- AlB4P4Sb (space group Imm2): SCAN (remark: doubtful: the gap is so narrow that the bands may be crossed or inverted) theoretical lowest direct band-gap energy E_dir 0.037 eV
- orthorhombic ordered In0.2Ga0.2Al0.6P (space group Imm2): DD-r2SCANH theoretical lowest direct band-gap energy E_dir 2.507 eV
- tetragonal AuPO4 (space group I-4): r2SCANh theoretical lowest direct band-gap energy E_dir 3.202 eV
- monoclinic AgKO2 (space group C2/c), biaxial ε∥ = +1%, (001) plane: DD-r2SCANH theoretical lowest direct band-gap energy E_dir 4.336 eV
- Zn2SnSe4 (space group I-4): DD-RSH-CAM theoretical lowest direct band-gap energy E_dir 2.053 eV
- ZnGa2GeN4 (space group Pmm2), on the lattice of ZnGa2SnN4: r²SCAN theoretical lowest direct band-gap energy E_dir 0.491 eV; vs observed: unstrained ZnGa2GeN4 (alloy, P63mc): band gap = 3.02 eV
- InAlPAs (space group Pmm2), +1% biaxial strain in the (001) plane: rVV10 theoretical lowest direct band-gap energy E_dir 0.661 eV
- monoclinic HgAg2GeS3Te (space group Cm): GW (G0W0@r2SCAN) (remark: doubtful) theoretical lowest direct band-gap energy E_dir 0.806 eV
- orthorhombic ordered Hg0.2Zn0.8Se0.6Te0.4 (space group Imm2): LDA theoretical lowest direct band-gap energy E_dir 0.363 eV
- trigonal BiTa2Cs3O9 (space group P-3m1): SCAN theoretical lowest direct band-gap energy E_dir 0.919 eV
- orthorhombic AgCs4I3 (space group Cmmm), at 2 GPa: r²SCAN theoretical lowest direct band-gap energy E_dir 2.514 eV
- zinc blende MgSe (space group F-43m), biaxial ε∥ = -0.75%, (110) plane: SCAN theoretical lowest direct band-gap energy E_dir 3.327 eV; vs observed: unstrained MgSe (zinc blende, F-43m): band gap = 4.05 eV (300 K)
- rhombohedral ordered Ga0.5Al0.5N (space group R-3m): TASK theoretical lowest direct band-gap energy E_dir 4.505 eV
- monoclinic TaLuS4 (space group C2/c), uniaxial [001] strain of +1.5%, laterally clamped: r2SCAN+SOC theoretical lowest direct band-gap energy E_dir 0.984 eV
- AuNCO (space group Cmcm): HSEsol theoretical lowest direct band-gap energy E_dir 2.181 eV
- Pb2SSe (space group C2/m), -3% biaxial strain in the (001) plane, other dimensions held: HSE12s theoretical lowest direct band-gap energy E_dir 0.432 eV, ΔE vs. the undeformed cell 23.64 meV atom⁻¹, half-trace of the in-plane stress tensor (compression negative) -4.898 GPa; vs observed: unstrained PbS0.5Se0.5 (alloy, Fm-3m): band gap = 0.33 eV (300 K)
- tetragonal ordered Mg0.5Hg0.5SnP2 (space group I-4): LMBJ theoretical lowest direct band-gap energy E_dir 1.262 eV
- monoclinic ordered PbS0.25Te0.75 (space group C2/m), ε_[010] = -0.75%, uniaxial: LDA theoretical lowest direct band-gap energy E_dir 0.620 eV
- β-NaS: GW (G0W0@PBE) theoretical lowest direct band-gap energy E_dir 2.959 eV
- orthorhombic Sn2MgCaO6 (space group Imm2): HSE06 theoretical lowest direct band-gap energy E_dir 3.642 eV
- rhombohedral TiAg3F7 (space group R3m), uniaxial [11-20] strain of +2%, laterally clamped: HSE06 theoretical lowest direct band-gap energy E_dir 3.482 eV
- monoclinic ordered AsSbSe0.5S0.5Te2 (space group P2/m): SCAN0 theoretical lowest direct band-gap energy E_dir 0.831 eV
- TiSiC2 (space group P-4m2), +1% uniaxial strain along [001]: HSE12s theoretical lowest direct band-gap energy E_dir 0.973 eV
- antiperovskite SnCa3O (space group Pm-3m), ε_[111] = -4.5%, uniaxial: HSE06 theoretical lowest direct band-gap energy E_dir 0.335 eV, ΔE vs. the undeformed cell 19.36 meV atom⁻¹, uniaxial stress σ (positive in tension) -6.260 GPa